First-principles data

PBEsol gives GeSiO4 [#173] (-1% equibiaxial strain in (0001)) a computed minimum direct band gap of 4.417 eV. PBEsol predicts that Ga3AlN4 [Pm] (-1% biaxial strain in the (001) plane) has a strain energy of 2.787 meV atom⁻¹ and an average in-plane normal stress (+ tensile, − compressive) of -3.948 GPa. PET-OMat-S+D3(BJ) (machine-learned potential) gives Sb2STe2 [#160] a Hill shear modulus of 13.57 GPa, a Young's modulus (Voigt–Reuss–Hill average) of 32.07 GPa, a C11 of 33.75 GPa, a C12 of -1.20 GPa, a C13 of 14.71 GPa and a C33 of 33.38 GPa. LDA gives TaWSe2Te2 [P-6m2] (at 4 GPa) an electronic DOS in a window of about ±0.2 eV centered on the Fermi energy of 0.497 states/eV per atom. PBEsol predicts that γ-TiCu [#129] (at p = 10 GPa) has an atomic volume of 13 Å^3/atom. Experimentally, TiCu (P4/nmm) at ambient pressure has a volume of 14.22 Å³/atom (diffraction). Tersoff (force field) gives wurtzite ZnO [#186] (ε = +2% along [1-100], all other strain components zero) (remark: without LO-TO splitting) a maximum zone-center phonon frequency (no LO-TO splitting) of 669 1/cm. Experimentally, ZnO (P63mc) has a highest zone-centre phonon of 552 cm⁻¹ (the silent B1 mode, at 10 K, by inelastic neutron scattering, on a single crystal). WC predicts that Ni7AuIn4 [#10] ([100], [010] shear strain component = +4.5%) has an electronic DOS in a window of about ±0.4 eV centered on the Fermi energy of 0.713 states/eV per atom. PBE predicts that Sr2TiSnO6 [#25] (constrained to the Ba2TiSnO6 lattice) has a computed band gap of 2.3 eV.